{"formula": "orthorhombic Ag1 Cd2 Sc3 Sn3", "sg": "Amm2", "xc": "GGA-PBE", "remark": "doubtful: it includes the strain energy of another functional's geometry", "formation energy [eV/atom]": -0.33}
{"formula": "monoclinic ordered BiSbSe0.5Te2.5", "sg": "C2/m", "case": "sheet, 3 layers", "xc": "HSE06@PBE", "computed band gap [eV]": 0.61}
{"formula": "tetragonal Bi1 P1 Pd2 Sr1 (110)", "sg": "I4mm", "case": "6.6 Å film", "xc": "GGA-PBEsol", "work function [eV]": 3.63}
{"formula": "orthorhombic Ge1 Si4 Sn1", "sg": "Imm2", "case": "neutral silicon vacancy defect (next to 2 Ge and 2 Si), 30-atom cell, from the pure elements", "xc": "DFT-LDA", "remark": "doubtful: it includes the strain energy of another functional's geometry", "formation energy [eV]": 3.17}
{"formula": "SnF2", "sg": "P41212", "xc": "GGA-PBEsol", "formation energy [eV/atom]": -2.26, "observed": "SnF2 (C2/c): formation enthalpy -648.5 kJ/mol, or -2.24 eV/atom (298.15 K)"}
{"formula": "trigonal As1 Ga3 Sb2", "sg": "P3m1", "xc": "GGA-PBE", "remark": "doubtful", "density of states within about 0.4 eV of the Fermi level [states/eV per atom]": 0.056}
{"formula": "rhombohedral Pb4 Se5 Sn1 (11-20)", "sg": "R-3m", "case": "8.6 Å film", "xc": "GGA-PBE", "remark": "doubtful: it includes the strain energy of another functional's geometry", "surface energy [J/m2]": 0.26}
{"formula": "hexagonal ordered Sn1.5Si1.5N4", "sg": "P-6", "case": "neutral nitrogen vacancy defect (next to 1 Si), 28-atom cell", "xc": "r2SCAN meta-GGA", "remark": "doubtful: the cell's symmetry or starting geometry may have kept it from a lower structure", "largest shift of a host atom [Å]": 0.784}
{"formula": "orthorhombic Li5 Na1 S6", "sg": "Amm2", "xc": "HSE06 hybrid DFT", "computed band gap [eV]": 1.10}
{"formula": "cubic Ge1 Li2 Zn1", "sg": "F-43m", "xc": "GGA-PBEsol", "lattice constant a [Å]": 6.095, "density [g/cm³]": 4.456, "mean distance to the nearest neighbour [Å]": 2.639, "shortest distance between two atoms [Å]": 2.639, "observed": "a = 6.114 Å (cubic, single crystal, 173 K, single-crystal X-ray diffraction); Ge1 Li2 Zn1 (low-temperature β, Li2ZnSi type, P-3m1): density 3.77 g/cm³ (X-ray density, X-ray diffraction)"}
{"formula": "alpha-tin monoselenide", "case": "sheet, 2 layers", "xc": "DFT-LDA", "ionization energy [eV]": 4.60, "observed": "SnSe (orthorhombic (GeS-type, Pnma)): ionisation energy 4.92 eV ((100) face, XPS secondary cut-off)"}
{"formula": "monoclinic ordered Zr0.5Hf0.5Si (010)", "sg": "P2_1/m", "case": "5.6 Å film", "xc": "GGA-PBEsol", "mean distance to the nearest neighbour [Å]": 2.527, "distance between the film's outermost nuclei [Å]": 3.952, "shortest distance between two atoms [Å]": 2.401}
{"formula": "argutite (germania)", "case": "(100) surface plane, 8.9 Å film", "xc": "GGA-PBEsol", "surface energy [J/m2]": 1.05}
{"formula": "tetragonal Ca1 Mn1 Si1", "sg": "P4/nmm", "xc": "r2SCAN+rVV10", "density of states within about 0.4 eV of the Fermi level [states/eV per atom]": 0.660, "spin polarisation near the Fermi level [%]": -27.58, "largest spin moment on one atom [μB]": 2.620, "observed": "ordered moment 2.84 μB (powder, for Mn, neutron diffraction)"}
{"formula": "hexagonal Hg2 Th1 (11-20)", "sg": "P6_3/mmc", "case": "9.7 Å film", "xc": "r2SCAN meta-GGA", "density of states within about 0.4 eV of the Fermi level [states/eV per atom]": 0.899}
{"formula": "cubic Co3 Mn1 (111)", "sg": "Pm-3m", "case": "5.9 Å film", "xc": "optB86b-vdW", "remark": "doubtful", "density of states within about 0.2 eV of the Fermi level [states/eV per atom]": 1.759}
{"formula": "wurtzite InN", "sg": "P63mc", "case": "(10-10) surface, 12.3 Å film", "xc": "GGA-PBEsol", "mean distance to the nearest neighbour [Å]": 2.108, "distance between the film's outermost nuclei [Å]": 10.23, "shortest distance between two atoms [Å]": 2.039}
{"formula": "rhombohedral ordered Sn0.5Ge0.5", "sg": "R-3m", "case": "phosphorus at the germanium position, 7.14% P", "xc": "PBE+D3(BJ)", "density of states within about 0.4 eV of the Fermi level [states/eV per atom]": 0.120}
{"formula": "hexagonal N3 Ta2 V1", "sg": "P-6", "xc": "rev-vdW-DF2", "remark": "doubtful", "density of states within about 0.4 eV of the Fermi level [states/eV per atom]": 0.306}
{"formula": "rutile SnO2", "sg": "P42/mnm", "case": "(001) surface, 4.9 Å film", "xc": "HSE06 hybrid DFT", "ionization energy [eV]": 7.41, "observed": "SnO2 (rutile, P42/mnm): ionisation energy 8.5 eV"}
{"formula": "orthorhombic Ag1 Al8 Cu1 Ni6", "sg": "Cmmm", "xc": "GGA-PBE", "density of states within about 0.4 eV of the Fermi level [states/eV per atom]": 0.320}
{"formula": "HgZnSSe", "sg": "R3m", "xc": "HSE06 hybrid DFT", "computed smallest direct gap [eV]": 1.119}
{"formula": "monoclinic Al2 B3 P5", "sg": "Cm", "case": "mercury at the boron position (site 3 of 3), 1 in 9", "xc": "SevenNet-l3i5+D3(BJ) (machine-learned potential)", "substitution energy [eV]": 1.57}
{"formula": "orthorhombic Cr1 Mn2 O6", "sg": "Cmce", "case": "sheet, 2 layers", "xc": "PBE+D3(BJ)", "remark": "doubtful: the gap is so narrow that the bands may be crossed or inverted", "computed band gap [eV]": 0.04}
{"formula": "rhombohedral C1 N3 Nb1 Ti3", "sg": "R3m", "case": "neutral carbon vacancy defect, 32-atom cell, from the pure elements", "xc": "PET-OMAD-S (machine-learned potential)", "formation energy [eV]": 0.79}
{"formula": "monoclinic ordered W0.5Mo0.5Se0.25S0.25Te1.5", "sg": "Cm", "xc": "rev-vdW-DF2", "mean electron effective mass [m_e]": 0.63}
{"formula": "Be", "sg": "P63/mmc", "case": "neutral B interstitial, 72-atom cell", "xc": "GGA-PBEsol", "density of states within about 0.4 eV of the Fermi level [states/eV per atom]": 0.081}
{"formula": "Ti3Cu2Al", "sg": "Pmmn", "xc": "DFT-LDA", "density of states within about 0.4 eV of the Fermi level [states/eV per atom]": 0.645}
{"formula": "Zr2S2TeSe", "case": "sheet", "xc": "GGA-PBEsol", "work function [eV]": 5.04}
{"formula": "rhombohedral Cr1 N2 W1", "sg": "R3", "xc": "GGA-PBEsol", "volume [Å³/atom]": 9.0}
{"formula": "ilmenite-type LiTaO3", "sg": "R-3", "xc": "GGA-PBE", "mean electronic relative permittivity": 4.124, "long-wavelength refractive index (mean over directions)": 2.031, "birefringence (extraordinary less ordinary index)": -0.364, "observed": "LiTaO3 (R3c): electronic permittivity 4.497 (single crystal, in the basal plane, 300 K, polarized infrared reflectivity), refractive index 2.18, size of the birefringence 0.002 (stoichiometric composition)"}
{"formula": "rhombohedral ordered Cd0.5Hg0.5S (11-20)", "sg": "R3m", "case": "8.4 Å film", "xc": "GGA-PBEsol", "ionization energy [eV]": 5.84}